Calculated properties

Formula; Symmetry; Case; measured; Functional; Remark; Result
Zn3Mg2O5; R3m, rhombohedral; -; Zn0.6Mg0.4O (alloy, wurtzite, P63mc): optical gap 4.35 eV (film, 298 K, direct-gap plot, excitonic edge, barrier layer, optical transmittance); r2SCAN meta-GGA; -; computed minimum direct energy gap 1.851 eV
SnMgO2; P2_1/m, monoclinic; +1% axial strain in the [010] direction; -; revPBE+D3(BJ); -; effective mass of electrons 0.61 m₀
InGaP2; P3m1; -; InGaP2 (alloy, F-43m): highest zone-centre phonon 372 cm⁻¹ (infrared transmission); PBEsol+D3(BJ); without LO-TO splitting; highest Γ-point phonon frequency 368 1/cm
Cd4Se3S; P-43m, cubic; -; -; BLYP; -; average volume per atom 30.9 A^3/atom
NiSr2TeO6; I4/m, tetragonal; -0.5% axial strain in the [001] direction; unstrained NiSr2TeO6 (C2/m): volume 12.34 Å³/atom (diffraction); DFT (PBE); not the ground state; average volume per atom 12.8 A^3/atom
SnAl2MgO6; R32, rhombohedral; at a pressure of 12 GPa; -; SCAN; -; average volume per atom 8.9 A^3/atom
Li2PdO2; Immm; +1% biaxial strain in the (100) plane; -; DFT (PBE); without LO-TO splitting; highest Γ-point phonon frequency 565 1/cm
Hf2CN; C2, monoclinic; +0.75% biaxial strain parallel to (001); -; DFT (PBE); -; computed energy band gap 0.00 eV
AlScIn2N4; Pm, monoclinic; -; -; PET-OMat-S (machine-learned potential); -; formation energy per atom -0.71 eV/atom
cubic K3Bi; Fm-3m; -; "a = 8.805 Å (BiF3 type, high-temperature phase, above 673 K); K3Bi (hexagonal, P63/mmc): density 2.98 g/cm³ (calculated (X-ray) density)"; r2SCAN meta-GGA; -; "unit-cell parameter a 8.602 Å; mass density 3.405 g/cm³; average nearest-neighbor distance 3.725 Å"
MnCl2; P-3m1; -; MnCl2 (R-3m): density 2.98 g/cm³ (given as specific gravity); rev-vdW-DF2; not the ground state; "mass density 3.119 g/cm³; average nearest-neighbor distance 2.530 Å; unit-cell parameter a 3.660 Å; unit-cell parameter c 5.773 Å; minimum Mn–neighbor distance d_min 2.530 Å"
SnAu2Ag; Pmm2, orthorhombic; -; -; DFT (PBEsol); -; formation energy per atom -0.10 eV/atom
Bi2O2Se; I4/mmm, tetragonal; +1.6% biaxial strain parallel to (001); -; DFT (PBEsol); -; lowest zone-centre optic mode frequency (negative when imaginary) 27.95 1/cm
InBN2; P3m1, trigonal; in the unit cell of GaBN2; -; r2SCAN meta-GGA; -; effective mass of electrons 0.33 m₀
SnHfO4; Cmmm, orthorhombic; -1.5% biaxial strain parallel to (001); -; PET-OMat-S (machine-learned potential); -; "strain energy E_s 5.826 meV per atom; direction-averaged in-plane stress σ_ip (positive for tension) -4.973 GPa"
Sn3ZrS6Se2; Cm, monoclinic; -; -; MACE-MPA-0 (machine-learned potential); -; lowest zone-centre optic mode frequency (negative when imaginary) 49.32 1/cm
SnZnP2; Aem2, orthorhombic; -; -; DFT (PBEsol); doubtful: it includes the strain energy of another functional's geometry; relative energy vs. I-42d ordering 25.98 meV per atom
AlY2ScN4; P-42m, tetragonal; -; -; DFT (PBE); -; bulk elastic modulus 130 GPa
R8 Si; R-3; -; Si (Fd-3m): volume 20.02 Å³/atom (diffraction); DFT (PBE); -; average volume per atom 18.2 A^3/atom
Ge2Au2Te5; P-3m1, trigonal; -; -; r2SCAN+rVV10; doubtful; density of states within about 0.2 eV of the Fermi energy 0.406 states/eV per atom
fluorite PrO2; -; at a pressure of 4 GPa; PrO2 (Fm-3m) at ambient pressure: optical gap 2.0 eV (from O 2p to Pr 4f states, at an unstated temperature, by diffuse reflectance); WC; -; computed energy band gap 0.00 eV
BiF5; I4/m; -; -; PBE+D3(BJ); -; "lowest zone-centre optic mode frequency (negative when imaginary) 96.76 1/cm; direction-averaged optical dielectric constant 2.679"
BeSc2P2Se; P-6m2; -; -; DFT (PBEsol); -; hole effective mass (harmonic mean over directions) 0.311 m₀
Ag4NaBr5; C2/m, monoclinic; +0.8% biaxial strain parallel to (001); -; MACE-MPA-0 (machine-learned potential); -; average volume per atom 25.7 A^3/atom
TaBaO3; Pm-3m, cubic; in the unit cell of BaPaO3; -; MACE-MPA-0 (machine-learned potential); -; "v_L (polycrystal) 3.554 km/s; transverse sound velocity v_t of the polycrystalline aggregate 2.225 km/s; Θ_D (elastic) 278.4 K"
Ru4GeSn; P-6, hexagonal; -; -; DFT (PBEsol); doubtful: it includes the strain energy of another functional's geometry; formation energy per atom 0.26 eV/atom
cubic NbN; -; at a pressure of 4 GPa; NbN (Fm-3m) at ambient pressure: volume 10.57 Å³/atom (diffraction); r2SCAN meta-GGA; -; average volume per atom 10.6 A^3/atom
ZrRbCsBr3I3; C2, monoclinic; -; -; rSCAN; doubtful; effective mass of electrons 1.35 m₀
Nb2ZrHfO8; P-4m2, tetragonal; +3% biaxial strain in (001), no Poisson relaxation; -; DFT (PBE); -; "average nearest-neighbor distance 2.082 Å; shortest center-to-vertex distance in the Nb coordination polyhedron 2.070 Å; largest Nb–ligand distance in the first coordination shell 2.073 Å"
rhombohedral double perovskite TaBiBa2O6; -; -; -; MACE-MPA-0 (machine-learned potential); -; formation energy per atom -2.70 eV/atom
Zn3Rb2GeAs4; C222, orthorhombic; +1% biaxial strain parallel to (001); -; DFT (PBEsol); doubtful; density of states within about 0.2 eV of the Fermi energy 0.120 states/eV per atom
Na3PO4; I-42m; on the lattice of Na3VO4; -; DFT (PBE); doubtful; hole effective mass (harmonic mean over directions) 6.248 m₀